DFT results

BaPbTi2O6 (Amm2), at 5 GPa / GGA-PBEsol / lowest zone-center optical phonon frequency (negative if imaginary): 36.64 cm⁻¹ / orientationally averaged electronic relative permittivity εr,∞: 7.090 / isotropically averaged refractive index n(λ → ∞): 2.663
HfTiVTe6 (P3m1, no. 156) / optB88-vdW / density of states within about 0.2 eV of the Fermi energy: 0.550 states/eV per atom / spin polarization near EF: 41.43 % / highest spin moment of any atom: 1.588 μB
PtFe2Ni5 (Cmmm, no. 65) / GGA-PBEsol / net magnetic moment μ: 1.1 Bohr magnetons per atom
TaSb (P213, no. 198) / M06-SX / density of states within about 0.2 eV of the Fermi energy: 0.367 states/eV per atom
Ag3GeF7 (R3m, no. 160), using the Ag3TiF7 cell parameters / r2SCANh / calculated smallest valence-to-conduction band gap at the same k-point: 2.273 eV / median energy of optical transitions: 11.15 eV
Ti6NiAl (Pm-3, no. 200), +0.5% biaxial strain parallel to (001) / r²SCAN / calculated electronic band gap: 0.0 eV
Zr3Hf2TiGe2P (Ama2, no. 40) / r²SCAN / heat of formation: -1.0 eV/atom
TiMnIrRu (P-43m, no. 215) / HSE (remark: doubtful: it includes the strain energy of another functional's geometry) / heat of formation: -0.7 eV/atom
YPt2Ge2 (P4/nmm, no. 129), at p = 9 GPa / HSE / volume: 17 Å³ per atom
RbLiCuSe2 (I-4m2, no. 119) / SevenNet-0 (machine-learned potential) / VRH shear modulus G: 9.28 GPa / VRH Young's modulus: 24.21 GPa / elastic stiffness coefficient c11: 39.46 GPa / elastic stiffness coefficient c12: 10.61 GPa / elastic stiffness coefficient c13: 16.41 GPa / elastic stiffness coefficient c33: 23.66 GPa
MnO (R-3m, no. 166), -3.6% biaxial strain parallel to (0001) / rigid-ion Morse (force field) / volume: 10 Å³ per atom; vs measured: unstrained MnO (Fm-3m): volume = 10.96 Å³/atom (diffraction)
CoGe2 (Cmce), -2% uniaxial strain along [100] / r²SCAN / length of lattice vector a: 10.57 Å / b-axis lattice constant: 5.632 Å / lattice parameter c: 5.632 Å / crystallographic density Dx: 8.089 g/cc / ⟨dNN⟩: 2.441 Å / minimum distance from Co to its nearest neighbors: 2.431 Å; vs measured: unstrained CoGe2 (face-centered orthorhombic): density = 7.5 g/cm³
V3NbFe2 (P4/mmm, no. 123) / DFT-LDA / density of states within about 0.2 eV of the Fermi energy: 1.374 states/eV per atom / spin polarization near EF: 26.28 % / highest spin moment of any atom: 0.584 μB
ordered Ge0.5Sn0.5O2 (C2, no. 5), at p = 2.5 GPa / r²SCAN / crystallographic density Dx: 4.863 g/cc / ⟨dNN⟩: 1.794 Å / minimum distance from O to its nearest neighbors: 1.708 Å / longest center-to-vertex distance in the O coordination polyhedron: 2.083 Å / volume strain εV: -23.34 %
A15 Mo3Sn (Pm-3n, no. 223) / MACE-MPA-0 (machine-learned potential) / volume: 17 Å³ per atom
Al2O3 (C2/m, no. 12) / r²SCAN / volume: 9 Å³ per atom; vs measured: Al2O3 (R-3c): volume = 8.49 Å³/atom (diffraction)
Sr3MoO6 (C2/m, no. 12) / r²SCAN / volume: 15 Å³ per atom
C23H11F5Te2S2 (P-1) / rVV10 / calculated smallest valence-to-conduction band gap at the same k-point: 1.432 eV
alpha-AgGaO2 (R-3m) / HSE / CBM effective mass: 0.35 m₀
Nb2CoIr (Pmn21, no. 31), -1.5% biaxial strain parallel to (010) / GGA-PBEsol / volume: 15 Å³ per atom
CsGaCl3 (Pm-3m, no. 221), optimized from Pm-3m input geometry / r²SCAN / volume: 27 Å³ per atom
CsBrF2 (R-3m) / RPA@r2SCAN / heat of formation: -1.8 eV/atom
Sr3Mn2O5 (Immm, no. 71) / HSE / highest spin moment of any atom: 3.681 μB
KRhSe2 (R-3m, no. 166) / GGA-PBEsol / heat of formation: -0.7 eV/atom
NpCo2Si2 (I4/mmm, no. 139) / GGA-PBEsol (remark: not the ground state) / crystallographic density Dx: 9.697 g/cc / ⟨dNN⟩: 2.392 Å / length of lattice vector a: 3.805 Å / lattice parameter c: 9.722 Å / mean bond length between the Co site and its 4 nearest neighbours: 2.250 Å; vs measured: a = 3.877, c = 9.732 Å (ThCr2Si2 type)
Hg5ZnSe5Te (Pmm2) / GAM / heat of formation: -0.1 eV/atom
CsLaZnF6 (P312, no. 149) / HSE06+BSE (remark: doubtful) / binding energy E_bind of the lowest momentum-direct exciton: 2.087 eV / optical gap (lowest bright exciton): 5.383 eV / index of refraction at 589 nm (excitons included): 1.497
TiMn2Fe5 (I4/mmm, no. 139), at p = 2.5 GPa / DFT-LDA / density of states within about 0.2 eV of the Fermi energy: 1.241 states/eV per atom / spin polarization near EF: -21.86 % / highest spin moment of any atom: 0.778 μB
ilmenite-type ZnTiO3, +3% biaxial strain parallel to (0001) / r²SCAN / volume: 11 Å³ per atom
Ba3Sc2Cr2As2O5 (I4/mmm, no. 139) / SOGGA / density of states within about 0.4 eV of the Fermi energy: 0.285 states/eV per atom / highest spin moment of any atom: 2.601 μB
Ca3Sn2GeF18 (R32, no. 155) / r²SCAN / median energy of optical transitions: 14.23 eV
MgPbSSe (P-6m2, no. 187), -0.8% biaxial strain parallel to (0001) / SCAN / E_strain: 1.700 meV atom⁻¹ / avg. in-plane stress (+ = tension): -0.919 GPa